Simulation summary

| Compound | Space group | Case | Functional | Remark | top zone-centre optical mode [1/cm] | observed |
|---|---|---|---|---|---|---|
| SrV₂PdO₈ | P3̄ | - | PBEsol | without LO-TO splitting | 948 | - |
| strontium orthoplumbate | P2₁/m | - | PBEsol | without LO-TO splitting | 631 | - |
| Al5N2As3 | Imm2 | - | r2SCAN | without LO-TO splitting | 693 | - |
| BeZnGe₂As₄ | I4̄ | - | SevenNet-l3i5 (machine-learned potential) | without LO-TO splitting | 476 | - |
| Ca₄Cd | I4/m | - | LDA | without LO-TO splitting | 176 | - |
| BaSnBiTaO₆ | Cm | - | HSE06 | without LO-TO splitting | 794 | - |
| wurtzite Si₀.₅Ge₀.₅ | - | strained +3.6% in shear between [112̄0] and [0001] | LDA | without LO-TO splitting | 410 | Si0.5Ge0.5 (diamond-type random alloy, Fd-3m): highest zone-centre phonon = 490 cm⁻¹ (film, 300 K, Raman scattering) |
| MgZrIn₆ | P4/mmm | - | PET-MAD-S 1.6 (machine-learned potential) | without LO-TO splitting | 175 | - |
| AgCu4In | F-43m | - | SevenNet-0 (machine-learned potential) | without LO-TO splitting | 284 | - |
| Ta₂CrIr | P4/mmm | - | BEEF-vdW | without LO-TO splitting | 274 | - |
| Ga₅P₂As₂Sb | R3m | - | PET-MAD-S 1.6 (machine-learned potential) | without LO-TO splitting | 371 | - |
| ordered CdS₀.₂₅Se₀.₇₅ | Cm | - | Stillinger-Weber (force field) | without LO-TO splitting | 353 | - |
| WVS₃Se | P3m1 | +0.5% biaxial strain parallel to (0001) | rVV10 | without LO-TO splitting | 394 | - |
| Ca₄Bi₂O | I4/mmm | - | PBEsol | without LO-TO splitting | 318 | - |
| AgTaO3 | R-3 | - | PBEsol | without LO-TO splitting | 753 | - |
| ordered Ba₀.₂₅Sr₀.₇₅O | Pm3̄m | - | LDA+SOC | without LO-TO splitting | 302 | - |